Calculated properties

Hf3TaRh2 (P4/mmm) was studied in PET-MAD-S 1.6 (machine-learned potential), where its elastic stiffness c44 equals 63.30 GPa and its Poisson's ratio νH in the Hill approximation equals 0.370.
Experimentally, Ag1 La1 O4 Ti1 (P4/nmm) has a volume of 13.31 Å³/atom (diffraction). Within PET-MAD-S 1.6 (machine-learned potential), Ag1 La1 O4 Ti1 (P4/nmm, no. 129) is found to have an average volume per atom of 13.9 Å3/atom.
Within r²SCAN, Ba1 Pb4 Sr1 Te6 (C2/m, no. 12) (-2.4% uniaxial strain along [010]) is found to have a longest center-to-vertex distance in the Pb coordination polyhedron of 3.355 angstrom and an average transverse strain of 0.782 %.
Ag1 Cu1 Zn2 (I-4m2, no. 119) was studied in BEEF-vdW, where its average volume per atom equals 15.2 Å3/atom.
Within PET-MAD-S 1.6+D3(BJ) (machine-learned potential), LiBa2CuSb2 (P-6m2) is found to have a lowest q = 0 optical phonon frequency ν_opt (minus sign if imaginary) of 71.46 cm⁻¹, an average κL at 300 K of 2.270 W/mK, a κL perpendicular to c at 300 K of 2.260 W/mK, a c-axis lattice thermal conductivity at 300 K of 2.289 W/mK and an isotopically pure lattice thermal conductivity κ_pure at 300 K, averaged over x, y and z of 2.308 W/mK.
Ir1 N2 Rh1 Sr2 (Pmmm, no. 47) was studied in PBEsol, where its formation enthalpy equals -0.62 eV per atom.
Nb1 Ni1 Sn1 (F-43m, no. 216) was studied in LDA, where its DOS within ~0.2 eV of EF equals 1.215 states/eV per atom and its average Fermi velocity equals 2.348 10⁵ m/s.
Within PBEsol, C1 Mg2 Sc6 (Fm-3m, no. 225) (on the lattice of Mg2Sc6O) (remark: doubtful: the average over energy may be far from the value at the Fermi level itself, and can even change the other way) is found to have a DOS within ~0.2 eV of EF of 1.322 states/eV per atom.
Within HSE06, Cd2 Se1 Te2 Zn1 (I-4m2, no. 119) (+3.6% shear strain between [001] and [100]) is found to have an average nearest-neighbor distance ⟨dNN⟩ of 2.670 angstrom, a minimum first-shell distance around Te of 2.659 angstrom and a longest center-to-vertex distance in the Te coordination polyhedron of 2.829 angstrom.
Within MACE-MPA-0 (machine-learned potential), Au4 Ti1 (I4/m, no. 87) (-0.75% uniaxial strain along [100]) is found to have a strain energy per atom of 0.243 meV/atom and a uniaxial stress (tension positive) of -0.591 GPa.
Within PBEsol, Cd4 Mg1 S1 Se4 (Imm2, no. 44) is found to have a formation enthalpy of -0.72 eV per atom.
KLi2Ag2NBr2 (R-3m) was studied in OFR2, where its harmonic mean of the directional hole effective masses equals 1.117 m₀.
Measurements on Au0.5Pt0.5 (alloy) find a band gap of 0 eV (metallic, no gap). Au1 Pt1 (P4/mmm, no. 123) (1 + 1 superlattice) was studied in HSEsol, where its calculated E_gap equals 0.00 eV.
Within r²SCAN, Ba1 Cu1 O2 Se1 Sr1 (I4/mmm, no. 139) (+1.5% biaxial strain in the (001) plane, other dimensions held) is found to have a DOS within ~0.4 eV of EF of 0.353 states/eV per atom, a strain energy per atom of 5.816 meV/atom and an average in-plane stress (σxx + σyy)/2 (tensile > 0) of 3.027 GPa.
MgWPd6 (P4/mmm) was studied in PBEsol (remark: doubtful), where its phonon-limited in-plane resistivity ρab at 300 K equals 32.27 μΩ-cm, its phonon contribution to the c-axis resistivity at 300 K equals 60.18 μΩ-cm, its electron-phonon coupling strength λ equals 0.131 and its electronic mean free path ℓ at 300 K equals 12.17 nm.
Within rVV10, Mo2 Se6 W1 (Cm, no. 8) (at 1 GPa) is found to have an average volume per atom of 20.9 Å3/atom.